Calculated properties

Task: estimate the LDA result for rocksalt TaC (remark: doubtful: it includes the strain energy of another functional's geometry).
Answer: heat of formation -0.69 eV per atom
Experimentally, TaC (Fm-3m) has a formation enthalpy of -144.1 kJ/mol (compiled thermochemical value).

Task: estimate the PBEsol result for Cu3Au-type ZrIr3.
Answer: heat of formation -0.74 eV per atom